{"formula": "ZnCu2SiTe3S", "sg": "Pc, #7", "xc": "mBJ", "reciprocal of the direction-averaged inverse hole effective mass [m_0]": 0.548, "median optical transition energy E_med [eV]": 4.589}
{"formula": "ordered Ga0.5Al0.5P0.5As0.5", "sg": "Pmm2, #25", "xc": "PET-MAD-S 1.6 (machine-learned potential)", "cell volume per atom [Å³ per atom]": 21.6}
{"formula": "ZrCo5", "sg": "F-43m, #216", "xc": "HSE", "density of states within about 0.2 eV of the Fermi energy [states/eV per atom]": 0.749, "spin polarisation in the vicinity of the Fermi level [%]": -39.67, "maximum site-projected spin moment [Bohr magnetons]": 1.933}
{"formula": "ordered In0.6Al0.4As0.8Sb0.2", "sg": "R3m, #160", "xc": "r2SCAN+D3(BJ)", "remark": "doubtful: it includes the strain energy of another functional's geometry", "formation energy per atom [eV atom⁻¹]": -0.36}
{"formula": "TiNbSi4", "sg": "C2/m, #12", "xc": "LDA", "density of states within about 0.4 eV of the Fermi energy [states/eV per atom]": 0.429}
{"formula": "CaIrCoSi2", "sg": "F222, #22", "case": "F222-ordered", "xc": "optPBE-vdW", "density of states within about 0.4 eV of the Fermi energy [states/eV per atom]": 0.421}
{"formula": "Fe4Co5", "sg": "I4/mmm", "xc": "GGA-PBEsol", "theoretical energy band gap [eV]": 0.00}
{"formula": "TiNb11", "sg": "Immm", "xc": "MACE-MPA-0 (machine-learned potential)", "cell volume per atom [Å³ per atom]": 18.2}
{"formula": "LaCr2AlO6", "sg": "R3, #146", "xc": "r²SCAN", "remark": "not the ground state", "theoretical energy band gap [eV]": 2.14}
{"formula": "Y3Ir2AgIn3", "sg": "P-62m, #189", "case": "pressure: 4 GPa", "xc": "r²SCAN", "(V − V_0)/V_0 [%]": -3.538}
{"formula": "FeCoPtNi", "sg": "Pmmm", "case": "-1% biaxial strain in the (001) plane", "xc": "r²SCAN", "total magnetic moment per atom [μB per atom]": 1.47, "measured": "unstrained FeCoPtNi (alloy, Fm-3m): saturation moment per atom = 1.452 μB (50 K, isothermal magnetization)"}
{"formula": "niobium disulfide", "sg": "P63mc, #186", "xc": "r2SCAN+D3(BJ)", "formation energy per atom [eV atom⁻¹]": -1.24, "measured": "NbS2 (phase not stated): formation enthalpy = -356 kJ/mol (298.15 K)"}